Within r²SCAN+U, Rb3Co2PaO6 (C2/m, No. 12) is found to have a closest Co–O contact distance of 2.20 Å, a closest Pa–O contact distance of 2.20 Å and a closest Rb–O contact distance of 2.81 Å.
Within r²SCAN+rVV10, Fr2ErAgBr6 (Fm-3m) is found to have a heat of formation of -1.81 eV/atom.
Experimentally, LiFePO4 (Pnma) has a volume of 10.41 Å³/atom (diffraction). LiFePO4 (Pnma) was studied in r²SCAN+U, where its V/N equals 10.6 Å^3/atom.
Within DFT (r2SCAN), Sr3CaAg (Cm, No. 8) is found to have a μ_0M_s of 0.013 T and a spin polarisation at the Fermi level of 1 %.